Computed values

zirconium orthogermanate [P-4m2]; DFT (LDA); electron band mass 0.25 m0
AuInTe<sub>2</sub> [P3m1]; DFT-PBE; volume per atom 35.3 A^3/atom
NiCuAl<sub>2</sub> [P4/mmm]; EAM (force field) (remark: doubtful: it relaxed to a cell whose proportions differ from the given one's by over 8%); volume per atom 14.3 A^3/atom
barium hexafluorostannate [R-3], +1.5% biaxial strain in the (0001) plane; DFT-r2SCAN; electron band mass 0.64 m0
WC-type molybdenum mononitride; DFT-PBE; DOS within ~0.2 eV of E<sub>F</sub> 0.562 states/eV per atom; mean Fermi speed 6.111 10⁵ m/s; Voigt–Reuss–Hill shear modulus 170.3 GPa; Young's modulus (Voigt–Reuss–Hill average) 439.1 GPa; c<sub>11</sub> 603.6 GPa; c<sub>12</sub> 173.7 GPa [experiment: MoN (P63mc): shear modulus = 190 GPa (ultrasonic sound velocities)]
nickel, spins ferromagnetic; DFT-PBEsol; net magnetization 0.63 Bohr magnetons per atom [experiment: Ni (fcc, Fm-3m): saturation moment per atom = 0.6 μB]
Ca<sub>2</sub>MnNbO<sub>6</sub> [P2<sub>1</sub>/c]; PBE+U; maximum spin magnetic moment on a single atom 3.840 μ_B
YLuO<sub>3</sub> [R-3], at 4.5 GPa; DFT-PBEsol; volume per atom 13.3 A^3/atom
Pt<sub>3</sub>PdSi<sub>4</sub> [Pm], +2% biaxial strain in the (010) plane, other dimensions held; MACE-MPA-0 (machine-learned potential); ΔE vs. the undeformed cell 14.07 meV atom⁻¹; half-trace of the in-plane stress tensor (compression negative) 7.001 GPa
Ga<sub>2</sub>SiO<sub>5</sub> [Pnma], -3% biaxial strain in the (010) plane; HSE06@PBE; calculated bandgap energy 5.16 eV
gallium(III) nitride, -1% biaxial strain in the (0001) plane; AM05; electron band mass 0.17 m0 [experiment: unstrained GaN (P63mc): electron mass = 0.22 m_e (300 K, experimental literature value)]
L11 NiCu [R-3m]; WC; net magnetization 0.00 Bohr magnetons per atom
zinc-blende GaAs [F-43m]; GW (G0W0@PBE); calculated bandgap energy 0.99 eV [experiment: band gap = 1.42 eV (sphalerite, 298 K)]
PbAl<sub>2</sub>TiO<sub>6</sub> [R32]; DFT-PBE; direction-averaged hole mass m<sub>h</sub> (harmonic mean) 1.791 m0
zinc telluride, +3% uniaxial strain along [110], other dimensions held; DFT-r2SCAN; calculated bandgap energy 1.61 eV [experiment: unstrained ZnTe (cubic, F-43m): band gap = 2.26 eV (300 K)]
SnC<sub>8</sub>Si [P1], P1 order with 60% unlike pairs; PET-OMat-S (machine-learned potential); ΔE<sub>f</sub> 0.77 eV per atom
Sr2Ca2As2O [Imm2]; SevenNet-0 (machine-learned potential); min. optical phonon freq. at Γ (imag. as negative) 34.12 cm⁻¹
CrOsO<sub>6</sub> [P4/mbm]; PET-OMat-S (machine-learned potential); volume per atom 12.8 A^3/atom
carbon [R-3m], +1.6% biaxial strain in the (0001) plane; rev-vdW-DF2; out-of-plane strain ε<sub>⊥</sub> for the (0001) orientation 0.368 %
HfZrTi<sub>2</sub>O<sub>8</sub> [C2/m], -1% biaxial strain in the (100) plane; DFT-PBEsol (remark: doubtful); electron band mass 0.89 m0
wurtzite SiGe [P6<sub>3</sub>mc]; DFT-r2SCAN; calculated minimum direct energy gap 0.767 eV
PbFe2HfO6 [R3]; PET-OMat-S (machine-learned potential) (remark: without LO-TO splitting); ω<sub>max</sub>(Γ) 625 cm⁻¹
Mn<sub>2</sub>PtGa [Pmmm]; DFT (LDA) (remark: doubtful: it includes the strain energy of another functional's geometry); ΔE<sub>f</sub> -0.09 eV per atom
Sc<sub>2</sub>AlN<sub>3</sub> [Immm], +4.5% shear strain between [001] and [100]; PET-OMAD-S (machine-learned potential); min. optical phonon freq. at Γ (imag. as negative) 123.8 cm⁻¹